DFT results

| Compound | Space group | Theory | Volume [A^3/atom] | measured |
|---|---|---|---|---|
| trigonal LiCuZnTe2 | No. 156 | HSE06 | 23 | - |
| monoclinic AgGa15O16F16 | No. 3 | r2SCAN+rVV10 | 11 | - |
| monoclinic CuNb3O8 | No. 11 | r2SCAN+U+rVV10 | 15 | CuNb3O8 (P21/c): volume = 11.67 Å³/atom (diffraction) |
| cubic MgCo8Al7 | No. 221 | r2SCAN | 11 | - |
| Hf11Sn2N10 | P-6m2 | r2SCAN | 13 | - |
| tetragonal AlVSiO6 | No. 122 | r2SCAN | 17 | - |
| orthorhombic YPbSnGe | No. 63 | r2SCAN | 26 | - |
| rhombohedral NbNi | No. 166 | r2SCAN | 14 | - |
| trigonal Pt4Cu | No. 164 | r2SCAN | 15 | - |
| hexagonal Hf2In | No. 194 | r2SCAN | 22 | - |
| trigonal Zn2Sc3In5Sn2O18 | No. 143 | r2SCAN | 12 | - |
| monoclinic Ag2HgSiS4 | No. 7 | r2SCAN | 22 | - |